DFT results

Crystal; Symmetry; Method; Formation energy [eV/atom]; lab value
Sc₄Ir₃Sn; P4/mmm; DFT-PBEsol; -0.85; -
Ca₆VMo₅O₂₄; P1̄; r2SCAN+U; -2.63; -
AcNbO₄; I4̄; r2SCAN+rVV10; -3.45; -
ScVO4; C2/m; DFT (r2SCAN); -3.12; -
LaAuAl6; P4/mmm; DFT (r2SCAN); -0.42; -
Be10AlCl3F20; C2; DFT (r2SCAN); -3.26; -
CdSe; Fm3̄m; r2SCAN+rVV10; -0.67; CdSe (P63mc): formation enthalpy -144.8 kJ/mol
Zr₃C₂Cl₂; R3̄m; DFT (r2SCAN); -1.54; -
MgNi4As2; P42/mnm; DFT (r2SCAN); -0.32; -
beta-GeSe₂; -; r2SCAN+rVV10; -0.29; formation enthalpy -0.353 eV per atom (by combustion calorimetry in fluorine)
Ga₉Ge₂SiBiAs₅; C2; DFT (r2SCAN); -0.16; -
RbTa3O7(O2); C2/m; hybrid DFT (HSE06); -2.56; -
LiInC₂; R3̄m; DFT (r2SCAN); -0.11; -
Mg₄Al₁₅Si₁₃N₃₅; P3m1; DFT (r2SCAN); -1.38; -
CsLuHf2O6; Pmm2; DFT (r2SCAN); -3.39; -
KBa₅BiZn₃Ge₅O₂₁; P2₁; DFT (r2SCAN); -2.17; -
CuNi₂GeTe₈; P3̄m1; r2SCAN+rVV10; -0.10; -
Ti₈TaW₁₁N₂₀; Pm; DFT (r2SCAN); -1.08; -
Mn₂Si₄O₁₁; P1̄; r2SCAN+U+rVV10; -2.66; -
CaScHf3N5; C2/m; DFT (r2SCAN); -1.94; -
MoO(SO₄); P4/n; DFT (r2SCAN); -1.62; -
Y₂FeIr₅B₂; P4/mbm; DFT (r2SCAN); -0.69; -
Au; Cmmm; r2SCAN+rVV10; 0.08; -
Co2TiGe; Fm-3m; DFT (r2SCAN); -0.51; formation enthalpy -237.2 kJ/mol (powder, 298 K, high-temperature direct synthesis calorimetry)